DFT results

1. GeTe (germanium telluride) (space group P6₃mc): HSE06 hybrid DFT calculated band gap 0.00 eV; vs measured: GeTe (amorphous): optical gap = 0.7 eV (298 K, Tauc extrapolation, optical absorption)
2. B₄CO₄ (space group I4̄): r2SCAN meta-GGA calculated band gap 6.12 eV
3. LiBaSb (space group P6̄m2): HSEsol calculated band gap 1.18 eV
4. Ga₂SeS₂ (space group Imm2): HSE06 hybrid DFT calculated band gap 1.68 eV
5. Rb₂BeF₄ (rubidium tetrafluoroberyllate) (space group Pnma): DD-r2SCANH with spin-orbit coupling calculated band gap 13.06 eV
6. LiAcZrO₄ (space group P4/nmm): DFT (PBEsol) calculated band gap 3.33 eV
7. Tl3CdF5 (space group P4/nmm): DD-r2SCANH with spin-orbit coupling calculated band gap 4.47 eV
8. cubic cesium lead iodide: an optimally tuned hybrid with spin-orbit coupling calculated band gap 0.94 eV
9. Li₄PdSe₂S (space group C2/m): optB86b-vdW calculated band gap 0.74 eV
10. Pb₃HgBr₆ (space group P2₁/m): HSE06 hybrid DFT calculated band gap 2.36 eV
11. NH4Cu2F5 (space group Cc): HSE06 hybrid DFT calculated band gap 4.66 eV
12. LiCu₂O₂ (space group Pnma): r2SCAN meta-GGA calculated band gap 0.70 eV
13. r-BS (space group R-3m): HSE06 hybrid DFT calculated band gap 2.95 eV; vs measured: optical gap = 3.1 eV (rhombohedral (r-BS), powder, absorption onset at 400 nm, p-type, UV-vis absorption)
14. LiMgBN₂ (space group I4̄m2): DD-r2SCANH calculated band gap 5.26 eV
15. tetragonal pentamolybdenum trisilicide: DFT (PBE) calculated band gap 0.00 eV; vs measured: band gap = 0 eV (metallic, no gap)
16. NiTh2N3 (space group Immm): r2SCAN meta-GGA calculated band gap 0.00 eV
17. VReBr₆ (space group R3): r2SCAN+U calculated band gap 1.16 eV
18. BaCO₃ (barium carbonate) (space group P4bm): HSE06 hybrid DFT calculated band gap 5.43 eV
19. MgIn₂Po₄ (space group Imma): HSE06 hybrid DFT calculated band gap 0.00 eV
20. Fr3Ra2SbBr4 (space group P-3m1): HSE06 hybrid DFT calculated band gap 1.22 eV
21. ordered K₀.₅Na₀.₅BeN (space group Aea2): DFT (PBE) calculated band gap 0.56 eV
22. Y₂NCl₃ (space group C2/c): HSE06 hybrid DFT calculated band gap 4.98 eV
23. fergusonite yttrium niobate (space group C2/c): evGW0 calculated band gap 5.93 eV; vs measured: band gap = 4.56 eV (monoclinic fergusonite, powder, 300 K, diffuse reflectance)
24. Rb₂ZnFeO₄ (space group I4̄): DFT (PBE) calculated band gap 0.56 eV
25. CoPS (space group Pca21): DD-RSH-CAM calculated band gap 2.23 eV; vs measured: CoPS (pyrite-type derivative, tetragonal): band gap = 0.4 eV (298 K)
26. Ga₂HfTe₄ (space group P3̄m1): HSE06 hybrid DFT calculated band gap 0.47 eV
27. TlSrFe₄O₇ (space group R3m): r2SCAN meta-GGA calculated band gap 0.96 eV
28. Na3Gd3Se2S4 (space group P-3m1): DFT (PBE) calculated band gap 1.52 eV
29. KBaCoF₆ (space group R3̄m): r2SCAN+U calculated band gap 3.31 eV
30. Li₄GeO₄ (lithium orthogermanate) (space group P1̄): HSE06 hybrid DFT calculated band gap 4.89 eV
31. Na₂LiAlF₆ (space group P2₁/c): r2SCAN meta-GGA calculated band gap 8.56 eV
32. TlVF₆ (space group R3̄): HSE06 hybrid DFT calculated band gap 2.82 eV